Formula; Space group; System; experiment; Theory; Result
VO(AsO4); No. 5; -; VO(AsO4) (P21/c): volume 11.92 Å³/atom (298 K, diffraction); r²SCAN+U; volume 12.2 Å³ per atom
ordered Sb2Te1.5Se1.5; No. 160; -; -; HSE06+D3; "calculated least direct gap 0.24 eV; density 6.60 g/cm³; energy above competing phases 2 meV/atom"
(100) Pd5Cu2In2 surface; No. 136; -; -; r²SCAN; work function 4.31 eV
Pd2Al2GeSi; No. 62; -; -; r²SCAN, from the optical spectrum; plasma energy of the free electrons 5.68 eV
CuTiON; No. 160; temperature: 300; -; Boltzmann equation in PET-MAD, on a structure that the potential relaxed and DFT didn't; "share of the lattice thermal conductivity that is tunnelling between modes at 300 K by the Boltzmann equation in a learned potential 2.82 %; share of the heat-carrying phonons' scattering that is by four-phonon collisions at 300 K by the Boltzmann equation in a learned potential 21.7 %; free path beyond which half of the heat is carried at 300 K by the Boltzmann equation in a learned potential 17.0 nm; lattice thermal conductivity along a at 300 K by the Boltzmann equation in a learned potential 6.24 W/(m K); lattice thermal conductivity along b at 300 K by the Boltzmann equation in a learned potential 6.24 W/(m K); lattice thermal conductivity along c at 300 K by the Boltzmann equation in a learned potential 11.03 W/(m K)"
Ca2Ta2O6F; Fd-3m; -; -; r²SCAN; "spin polarisation of the current, negative for the minority spin 37 %; lowest plasma frequency of any direction 0.50 eV; highest plasma frequency of any direction 0.50 eV; resistivity times mean free path 219.3 10⁻¹⁶ Ω m²; resistivity times mean free path, along the best axis 219.3 10⁻¹⁶ Ω m²; resistivity times mean free path, along the worst axis 219.3 10⁻¹⁶ Ω m²"
ZnS; No. 194; wavelength: 193; ZnS (phase not stated): electronic permittivity 5; HSE06 with independent particles; "absorption coefficient at 193 nm on HSE06's bands 114.29 per μm; electronic permittivity by independent particles on HSE06's bands 5.20"
BaSi4O9; P-6c2; -; -; HSE06; net magnetic moment 0.00 μB per atom